First-principles data

| Compound | Space group | Case | Theory | Remark | V/N [A^3/atom] | experiment |
|---|---|---|---|---|---|---|
| Ca2ScAgTe4 | No. 10 | - | PET-MAD-S 1.6 (machine-learned potential) | - | 29 | - |
| N-Nb2O5 | No. 12 | -1.2% biaxial strain in the (001) plane | DFT (PBEsol) | - | 14 | unstrained Nb2O5 (C2/c): volume 11.91 Å³/atom (diffraction) |
| Cr3Au | Pm-3n | - | DFT (PBEsol) | - | 13 | - |
| Ta4TiAl3 | No. 69 | - | r2SCAN meta-GGA | - | 17 | - |
| In3GaPAs3 | No. 8 | -2% biaxial strain in the (001) plane | DFT (PBEsol) | - | 25 | - |
| FrCrF6 | No. 166 | no spin | DFT (PBEsol) | - | 18 | - |
| Zr3S | No. 182 | - | SevenNet-0 (machine-learned potential) | doubtful: it relaxed to a cell whose proportions differ from the given one's by over 8% | 22 | - |
| PtPdSi2 | P21/m | +1.2% biaxial strain in the (010) plane | PET-OMAD-S (machine-learned potential) | - | 15 | - |
| TiAlN2 | R-3m | - | DFT (PBEsol) | - | 9 | - |
| Mn3As | Cmcm | - | MACE-MPA-0 (machine-learned potential) | not the ground state | 13 | - |
| AlAu3O6 | No. 12 | +1% uniaxial strain along [010] | r2SCAN meta-GGA | doubtful: two programs disagree under PBEsol | 12 | - |
| PdIn | Pm-3m | - | MACE-MPA-0 (machine-learned potential) | - | 18 | - |
| Zr2RuSi3 | No. 194 | - | HSE06 hybrid DFT | - | 15 | - |
| CsUAuTe3 | Cmcm | - | DFT (PBEsol) | - | 34 | - |
| Mg2SnCdSe4 | No. 12 | - | DFT (PBEsol) | - | 22 | - |
| La2AgGa | No. 225 | - | optB86b-vdW | - | 27 | - |
| ScGaBr6 | Fm-3m | - | MS2 | - | 35 | - |
| Zn3SeTe2 | Cc | - | r2SCAN meta-GGA | - | 26 | - |
| Sc4CoRu3C8 | No. 121 | at 1.5 GPa | PET-OMAD-S (machine-learned potential) | - | 11 | - |
| ZrNbPt12Sb2 | No. 139 | - | r2SCAN meta-GGA | - | 16 | - |
| Ti6NbAl5 | Cmmm | +2.4% biaxial strain in the (010) plane | PET-OMAD-S (machine-learned potential) | - | 16 | - |
| TaCo5 | No. 189 | - | r2SCAN meta-GGA | - | 12 | - |
| LaAgSeSO8 | No. 156 | -2.4% biaxial strain in the (0001) plane | HSE06 hybrid DFT | - | 16 | - |
| Cd6Co | No. 148 | - | DFT-LDA | - | 18 | - |